First-principles data

Calculations on tetragonal ordered Zn₀.₄Cd₀.₆Te (I4̄m2) with PBEsol+U yield a theoretical energy gap of 0.70 eV. Measurements on Zn0.4Cd0.6Te (alloy, F-43m) find a band gap of 1.84 eV (film, 4.5 K, exciton photoluminescence plus binding energy). With HISS, we obtain for tetragonal BaYSe₂F (P4/mmm) (-3% biaxial strain parallel to (001), zero out-of-plane strain) a theoretical energy gap of 2.62 eV. Calculations on LaMgNi2Ga2 (P-3m1) (at 6 GPa) with HSE06 yield a theoretical energy gap of 0.00 eV. With HSE12s, we obtain for hexagonal ZrAuIn (P6₃/mmc) a theoretical energy gap of 0.00 eV. Calculations on hexagonal Hf₃Si₅ (P6̄2m) with HSE06 yield a theoretical energy gap of 0.00 eV. Calculations on Ta2V2AlSn (C2/m) with HSE06 yield a theoretical energy gap of 0.00 eV. With HSE06, we obtain for monoclinic In₂GaPSb₂ (Cm) a theoretical energy gap of 0.59 eV. Calculations on Ag2CdSiS3Te (Cm) with M06 yield a theoretical energy gap of 2.03 eV. With rVV10, we obtain for tetragonal Hf₄Si₃GeS₄ (I4̄2m) (at the lattice parameters of Nb₄Si₃GeS₄) a theoretical energy gap of 0.00 eV. With PBEsol+DMFT, we obtain for hexagonal TaMo₂C (P6₃/mmc) a theoretical energy gap of 0.00 eV. With LDA, we obtain for orthorhombic calcium peroxide (Immm) a theoretical energy gap of 1.87 eV. Calculations on monoclinic In₃GaPSb₃ (Pm) with HSE06 yield a theoretical energy gap of 0.00 eV. With PBEsol, we obtain for trigonal HfZrPtS₆ (P3m1) a theoretical energy gap of 0.55 eV. With LAK, we obtain for m-hafnia ((010)-plane biaxial strain: -2%) a theoretical energy gap of 4.92 eV. As measured, unstrained HfO2 (monoclinic, P21/c) has a band gap of 6.0 eV (approximate). With HSE06, we obtain for hexagonal ordered Ba₀.₅Sr₀.₅Cu₂ (P6/mmm) a theoretical energy gap of 0.00 eV. Calculations on monoclinic La₃GeSe₂ (C2/m) with LDA yield a theoretical energy gap of 0.00 eV. Calculations on ferroselite (iron diselenide) with LDA yield a theoretical energy gap of 0.32 eV. Experiment gives it a band gap of 1.0 eV (orthorhombic). Calculations on rhombohedral ordered Mg₀.₅Hg₀.₅O (R3̄m) (at 16 GPa) with WC yield a theoretical energy gap of 1.51 eV. With HSE06, we obtain for monoclinic Lu2O3 (C2/m) a theoretical energy gap of 5.69 eV. As measured, Lu2O3 (Ia-3) has a band gap of 5.5 eV (optical edge). Calculations on monoclinic GaAlB₂N₄ (Cm) ((100)-plane biaxial strain: -1.6%) with TPSSh yield a theoretical energy gap of 4.68 eV. With HSE06, we obtain for TiVC2 (R3m) a theoretical energy gap of 0.00 eV. With HSE06+D3(BJ), we obtain for triclinic Au₂P₂Se₃S (P1) (remark: doubtful) a theoretical energy gap of 0.27 eV. Calculations on MoPt2-type WPt₂ (at 12 GPa) with HSE06 yield a theoretical energy gap of 0.00 eV. With HISS, we obtain for hexagonal ZrTiSi (P6̄2m) a theoretical energy gap of 0.00 eV. Calculations on hexagonal KAs₄O₆Br (P6/mmm) (at the lattice parameters of KAs₄O₆Cl) with r2SCAN0 yield a theoretical energy gap of 5.33 eV. Calculations on CaLa (P-6m2) with r2SCAN yield a theoretical energy gap of 0.00 eV. Calculations on cubic WMoNiAl (F4̄3m) with BEEF-vdW yield a theoretical energy gap of 0.00 eV. With HSE06, we obtain for cubic ScMn₅ (F4̄3m) (remark: not the ground state) a theoretical energy gap of 0.00 eV. Calculations on stannite-type copper cobalt tin selenide with SCAN+rVV10 yield a theoretical energy gap of 0.00 eV. With PBE0, we obtain for wurtzite CdO (P63mc) (+2% uniaxial strain along [1-100], other dimensions held) a theoretical energy gap of 1.74 eV. In the lab, unstrained CdO (rock-salt, Fm-3m) shows a band gap of 0.8 eV (298 K, indirect). Calculations on HfSnO4 (I41/a) with HSE06 yield a theoretical energy gap of 4.96 eV. Calculations on monoclinic Zn₂PbSeS₃ (Cm) with HSE06 yield a theoretical energy gap of 1.50 eV.